According to DFT-HSE06, a NbAgSe3(100) slab (space group #63) (6.9 Å film) has a calculated smallest direct gap of 0.921 eV.
At the HISS level, a HgCdTe2(110) slab (space group #122) (11.5 Å film) shows a calculated smallest direct gap of 1.758 eV.
According to HISS, the (100) surface of Cd5OS4 (space group I-4m2) (6.1 Å film) (remark: doubtful: the cells may differ in a second way, such as a distortion that only some of them made, so their differences needn't come from the stated change) has a calculated smallest direct gap of 2.436 eV.
At the HSEsol level, a two-dimensional structure of CuP2BiSe6 (space group #148) (2 layers) shows a calculated smallest direct gap of 2.439 eV. When bulk CuP2BiSe6 (P-31c) is measured, the band gap is 1.2 eV (powder, 295 K, diffuse reflectance).